Calculated properties

trigonal Te (P3121); GGA-PBE; lattice parameter a: 4.516 angstrom; cell parameter along the c axis: 5.954 angstrom; crystallographic density D_x: 6.044 g cm⁻³; mean nearest-neighbour distance: 2.891 angstrom; minimum interatomic distance: 2.891 angstrom [expt.: a = 4.46 Å (trigonal), density 6.24 g/cm³ (hexagonal-rhombohedral, 293 K)]
ordered CdS₀.₁Se₀.₉ (P1), I_Se (site 8 of 9), 1 in every 18 substituted; GGA-PBEsol; lattice parameter a: 4.308 angstrom; b-axis lattice constant: 7.466 angstrom; cell parameter along the c axis: 17.82 angstrom; average bond length at the dopant site (4 nearest neighbors): 2.972 angstrom; relative change in volume per atom: 2.219 %
VOCl (Pmmn); rev-vdW-DF2; lattice parameter a: 3.324 angstrom; b-axis lattice constant: 3.760 angstrom; cell parameter along the c axis: 7.771 angstrom [expt.: a = 3.78, b = 3.3, c = 7.91 Å (orthorhombic layered oxyhalide (FeOCl type), on the paper's own axes)]
BaSrNb2O6 (Fm-3m); GGA-PBE; lattice parameter a: 8.192 angstrom
MoSSe (P6̄m2), Cl_S, 1 in every 8 substituted; PBE+D3(BJ); lattice parameter a: 3.219 angstrom; cell parameter along the c axis: 12.39 angstrom; average bond length at the dopant site (3 nearest neighbors): 2.528 angstrom; relative change in volume per atom: 0.631 %
In2Ga4PAs5 (Pm); GGA-PBE; lattice parameter a: 7.195 angstrom; b-axis lattice constant: 4.139 angstrom; cell parameter along the c axis: 10.13 angstrom
β-brass (CuZn), In_Zn, 1 in every 16 substituted; GGA-PBE; lattice parameter a: 2.977 angstrom; average bond length at the dopant site (8 nearest neighbors): 2.662 angstrom; relative change in volume per atom: 1.988 %
Ti₃MoN₂ (C2); r²SCAN; lattice parameter a: 5.900 angstrom; b-axis lattice constant: 8.593 angstrom; cell parameter along the c axis: 4.168 angstrom; crystallographic density D_x: 5.938 g cm⁻³; mean nearest-neighbour distance: 2.025 angstrom; average bond length from Ti to its 3 closest atoms: 2.069 angstrom
W₂Mo (C2/m); GGA-PBE; lattice parameter a: 10.05 angstrom; b-axis lattice constant: 3.174 angstrom; cell parameter along the c axis: 6.344 angstrom; crystallographic density D_x: 16.04 g cm⁻³; mean nearest-neighbour distance: 2.747 angstrom; β (conventional cell): 108.4 °
Ta₂W₃CN₄ (P6̄m2), P_C, 1 in every 4 substituted; GGA-PBEsol; lattice parameter a: 2.919 angstrom; cell parameter along the c axis: 14.43 angstrom; average bond length at the dopant site (6 nearest neighbors): 2.327 angstrom; relative change in volume per atom: 1.938 %
NbWS2Se2 (P-6m2), Br substituting for S, 1 in 8; PBE+D3(BJ); lattice parameter a: 3.282 angstrom; cell parameter along the c axis: 12.35 angstrom; average bond length at the dopant site (3 nearest neighbors): 2.624 angstrom; relative change in volume per atom: 0.205 %
In₄AlP₄As (Cm); GGA-PBEsol; lattice parameter a: 7.147 angstrom; b-axis lattice constant: 4.127 angstrom; cell parameter along the c axis: 17.04 angstrom
Ga4Se3S (P3m1), Pb substituting for Ga (site 2 of 4), 1 in 16; PBE+D3(BJ); lattice parameter a: 3.774 angstrom; cell parameter along the c axis: 15.91 angstrom; average bond length at the dopant site (4 nearest neighbors): 2.753 angstrom; relative change in volume per atom: 2.309 %
SrHBr (P4/nmm); r²SCAN; lattice parameter a: 4.225 angstrom; cell parameter along the c axis: 7.327 angstrom [expt.: a = 4.254, c = 7.29 Å (PbFCl type)]
NiCuAl₃ (P3m1), Cd_Al (next to 6 Al, 2 Cu and 3 Ni), 1 in every 18 substituted; GGA-PBE; lattice parameter a: 4.122 angstrom; cell parameter along the c axis: 4.961 angstrom; average bond length at the dopant site (11 nearest neighbors): 2.755 angstrom; relative change in volume per atom: 1.409 %
CdSbS₂Br (C2/m); r²SCAN; lattice parameter a: 13.06 angstrom; b-axis lattice constant: 3.941 angstrom; cell parameter along the c axis: 9.824 angstrom [expt.: a = 12.938 Å (293.15 K, X-ray diffraction, on the paper's own axes)]
In₃PAs₂ (Pmm2); r²SCAN; lattice parameter a: 4.272 angstrom; b-axis lattice constant: 12.82 angstrom; cell parameter along the c axis: 6.034 angstrom
CuAu-I ordered InGaAs2 (P-4m2); r²SCAN; lattice parameter a: 4.154 angstrom; cell parameter along the c axis: 5.918 angstrom
PtSeTe (Cm), Bi_Te (site 1 of 3), 1 in every 9 substituted; GGA-PBEsol; lattice parameter a: 12.12 angstrom; b-axis lattice constant: 3.907 angstrom; cell parameter along the c axis: 8.525 angstrom; average bond length at the dopant site (3 nearest neighbors): 2.751 angstrom; relative change in volume per atom: 1.027 %
GaInAsSb (R3m); GGA-PBEsol; lattice parameter a: 4.316 angstrom; cell parameter along the c axis: 21.13 angstrom; crystallographic density D_x: 5.573 g cm⁻³; mean nearest-neighbour distance: 2.548 angstrom; minimum interatomic distance: 2.453 angstrom
Ga₂CS (R3m); GGA-PBEsol; lattice parameter a: 3.504 angstrom; cell parameter along the c axis: 18.35 angstrom
ZnNi2O4 (I41/a), Ga substituting for Zn, 1 in 4; GGA-PBEsol; lattice parameter a: 5.757 angstrom; cell parameter along the c axis: 8.205 angstrom; average bond length at the dopant site (4 nearest neighbors): 1.878 angstrom; relative change in volume per atom: 0.147 %
Mg₂HfSiO₆ (R3); GGA-PBEsol; lattice parameter a: 5.059 angstrom; cell parameter along the c axis: 13.49 angstrom
Ru₃Pt (P6̄m2), Ag_Ru (site 3 of 4), 4.17% Ag doping, -1% biaxial strain in the (0001) plane; GGA-PBEsol; lattice parameter a: 2.680 angstrom; cell parameter along the c axis: 17.53 angstrom; average bond length at the dopant site (12 nearest neighbors): 2.686 angstrom; relative change in volume per atom: 0.364 %